Calculated properties

crystal; space group; functional; mean atomic volume [Å³ per atom]; experiment
SrCu6HgIn6O14; R-3, No. 148; GGA-PBEsol; 14.3; -
WMnIr2; Pmma; r²SCAN; 14.3; -
Ca3MgTe4; Pm-3m, No. 221; r²SCAN; 31.1; -
RhAuSn4; P4/mmm, No. 123; r²SCAN; 23.1; -
ZnSc3GaAl2O10; C2/c; r²SCAN; 10.7; -
Os2TiGe; Fm-3m, No. 225; r²SCAN; 14.1; -
CuAl; Pmma; r²SCAN; 13.0; CuAl (C2/m): volume = 14.03 Å³/atom (diffraction)
Mo3(P2O7)2; P-1; r2SCAN+U; 13.0; -
Ni8Ir; I4/mmm, No. 139; r²SCAN; 11.0; -
Li6Nb5SbF36; P3; r2SCAN+rVV10; 11.6; -
NiAs-type NiTe; P63/mmc; r²SCAN; 18.5; volume = 18.45 Å³/atom (diffraction)
YZnC6; P6/mmm, No. 191; r2SCAN+D4; 11.4; -